First-principles data

| compound | symmetry | case | theory | remark | top optical phonon [cm⁻¹] | observed |
|---|---|---|---|---|---|---|
| AgCuCdGeSe4 | I-4 | - | r2SCAN | without LO-TO splitting | 261 | - |
| SrAu2AgZn2 | P-3m1 | - | PBEsol | without LO-TO splitting | 177 | - |
| La2Si | Cmcm | - | SevenNet-l3i5 (machine-learned potential) | doubtful: it relaxed to a cell whose proportions differ from the given one's by over 8%; without LO-TO splitting | 252 | - |
| InS | R-3m | -1% biaxial strain in the (0001) plane | PET-OMAD-S+D3(BJ) (machine-learned potential) | without LO-TO splitting | 313 | unstrained InS (Pnnm): highest zone-centre phonon = 317.6 cm⁻¹ (single crystal, 300 K, Raman scattering) |